DFT results

Ni2GaAl (P63/mmc) by vdW-DF2 => volume 14 Å³ per atom
CsRbZn₂Sb₂ (P3̄m1, #164) by PBEsol => volume 34 Å³ per atom
Cu₂HgGeS₂Se₂ (Fmm2, #42) by PBEsol => volume 21 Å³ per atom
Ga2AlP3 (I-4m2), at 3 GPa by r2SCAN => volume 20 Å³ per atom
Hg₂Zn₃S₂Te₃ (Imm2, #44), -1% uniaxial strain along [100] by PBEsol => volume 26 Å³ per atom
K2CuGaF6 (C2/m) by PBEsol => volume 18 Å³ per atom
IrGe2 (Pnnm) by r2SCAN+rVV10 => volume 17 Å³ per atom
MgGeSbAsO₈ (Cm, #8) by vdW-DF2 => volume 13 Å³ per atom
NaCl-type gallium telluride, -3% uniaxial strain along [111] by PET-OMat-S (machine-learned potential) => volume 26 Å³ per atom [observed: unstrained GaTe (C2/m): volume = 29.94 Å³/atom (diffraction)]
ZnN₂F₂ (C2/m, #12), at 2 GPa by HSE06+D3(BJ) => volume 13 Å³ per atom
BaSr3Ge2Se8 (Pm) by LDA => volume 27 Å³ per atom
BaAg₂Sn₂ (I4/mmm, #139), -1.5% biaxial strain in the (100) plane by PBEsol => volume 25 Å³ per atom [observed: unstrained BaAg2Sn2 (I4/mmm): volume = 26.26 Å³/atom (diffraction)]